First-principles data

| formula | symmetry | system | method | remark | result | expt. |
|---|---|---|---|---|---|---|
| HgBeTe₂ | P4̄2c | hydrogen in an interstitial position | the study of a defect (r2SCAN+rVV10, against HSE06's band edges) | - | formation energy of the defect with the Fermi level at mid-gap, under growth conditions that favour it 1.87 eV | - |
| BaNb2O6 | P4 | - | r²SCAN | - | heat of formation -3.10 eV atom⁻¹ | - |
| NiGa | P6/mmm | - | r²SCAN | - | heat of formation -0.40 eV atom⁻¹ | NiGa (Pm-3m): formation enthalpy -89.81 kJ/mol, or -0.4654 eV/atom (powder, 298 K, direct synthesis calorimetry) |
| LiMg₄AlV₄O₁₀ | P1̄ | - | r2SCAN+U | - | compression modulus 170 GPa | - |
| NaLuP₂S₆ | C2 | - | r2SCAN+rVV10 | - | net spin moment 0.00 μB per atom | - |
| melilite-type Ba₂MgGe₂O₇ | - | carriers: electrons | HSE | - | me* (HSE06, lightest direction) 0.42 m_e; largest principal electron effective mass (HSE06) 0.44 m_e; assured DOS mass md* for electrons from HSE06 0.42 m_e; electron complexity factor (HSE06) 1; assured Fermi surface complexity factor for electrons from HSE06 1; minimum vertical separation between the two lowest conduction bands near the CBM (HSE06) 1.86 eV | - |
| BeGa₂O₄ | Pnma | - | r²SCAN | - | net spin moment 0.00 μB per atom | - |
| MgZn₃Se₄(1 0 2) surface | I4̄2m | - | r²SCAN | - | surface energy per unit area 0.44 J/m² | - |
| Sr7Ag24BeF48 | P1 | - | r²SCAN | the magnetic order is undecided | largest local moment 0.52 Bohr magnetons; magnetization 0.06 T; energy change from FM to the most stable non-FM ordering -1 meV per magnetic atom | - |
| CuVO3 | Imma | (010) surface, on: cation | r2SCAN+U | - | energy of adsorption of H₂O at a metal or metalloid ion site -1.14 eV; energy of adsorption of NH₃ at a metal or metalloid ion site -1.52 eV; cation-site adsorption energy of H₂O relative to that of NH₃ 0.38 eV | - |
| Pb₂Ac₂O₇ | Imma | - | r2SCAN+rVV10 | - | heat of formation -2.32 eV atom⁻¹ | - |
| Ge₃SiO(21̄1̄1) surface | P3 | - | r²SCAN | may be polar | surface energy per unit area 1.20 J/m² | - |
| Y₄SbTe₄ | I4/m | - | GGA-PBEsol | - | net spin moment 0.00 μB per atom | - |
| K₃WAsSe₃ | Pnma | - | r²SCAN | - | atomic volume 32.3 Å³/atom | - |
| Li₂GdAlO₄ | I4̄2m | - | HSE | - | heat of formation -2.84 eV atom⁻¹ | - |
| NaSc3Ga4Hf2N10 | R3m | interstitial He | r²SCAN | - | binding energy of a single interstitial He atom -0.88 eV; partial atomic volume of a single added He atom 3.7 Å3; net cell magnetic moment change ΔM for one added He atom 0.00 Bohr magnetons | - |
| Ni₃In₆Te | Fmm2 | - | r²SCAN | - | heat of formation -0.14 eV atom⁻¹ | - |
| CaNi₈Zn₁₁Ge₄ | Imm2 | - | r2SCAN+rVV10 | - | net spin moment 0.00 μB per atom | - |
| La2ZrBe4 | R-3m | - | r2SCAN+rVV10 | - | net spin moment 0.00 μB per atom | - |
| Pd₆PtAu₂Hg₉ | Cmmm | - | r²SCAN | - | heat of formation -0.12 eV atom⁻¹ | - |
| CuMnTeO6 | C2 | (001) surface, slab: large | r²SCAN | - | r2SCAN-calculated adsorption energy E_ads for H₂O -1.14 eV; r2SCAN-calculated adsorption energy E_ads for NH₃ -1.55 eV; adsorption energy of H₂O relative to that of NH₃ at the r²SCAN level 0.42 eV | - |
| LuNiB₄ | Pbam | - | r²SCAN | - | atomic volume 9.2 Å³/atom | - |
| Ti₁₃Si₃B₂₀ | P6̄m2 | - | GGA-PBEsol | - | shear elastic modulus 210 GPa; Young's modulus of elasticity 483 GPa | - |
| Ti₃Os₄Ge(1 1 0) surface | Im3̄m | - | GGA-PBEsol | - | surface energy per unit area 2.81 J/m² | - |
| LiVSiO₄ | Pnma | - | HSE | the magnetic order is undecided | net spin moment 0.29 μB per atom | - |
| PdZrTe | P4/nmm | - | GGA-PBEsol | - | crystallographic density Dx 8.69 g cm⁻³; decomposition energy (negative if stable) 154 meV per atom; N(EF) 0.37 per eV per atom | - |
| HoPSe₄ | P1̄ | - | r2SCAN+rVV10 | - | heat of formation -0.97 eV atom⁻¹ | - |
| La3SiTe2 | C2/c | - | r2SCAN+rVV10 | - | shear elastic modulus 34 GPa; Young's modulus of elasticity 85 GPa | - |
| Tl4TiO4 | P42/n | (111) surface | r2SCAN+rVV10 | - | surface energy per unit area 0.37 J/m² | - |
| W₆TeBr₃Cl₇ | R32 | - | r2SCAN+rVV10 | - | crystallographic density Dx 6.21 g cm⁻³; decomposition energy (negative if stable) 26 meV per atom; E_coh 4.63 eV atom⁻¹ | - |
| palladium(II) selenide (PdSe) | P6₃/mmc | - | r²SCAN | - | heat of formation -0.30 eV atom⁻¹ | - |
| SrSc₃₄O₅N₃₀ | I4/m | - | r²SCAN | - | net spin moment 0.00 μB per atom | - |